Computed values

SevenNet-0 (machine-learned potential) gives orthorhombic tantalum pentoxide (Pbam, no. 55) an average volume per atom of 18.6 Å^3/atom. Experiment gives Ta2O5 (Pmmm) a volume of 12.73 Å³/atom (diffraction).
SevenNet-l3i5 (machine-learned potential) gives monoclinic sodium metaborate (P2_1/c, no. 14) an average volume per atom of 13.6 Å^3/atom. Experiment gives NaBO2 (R-3c) a volume of 11.08 Å³/atom (diffraction).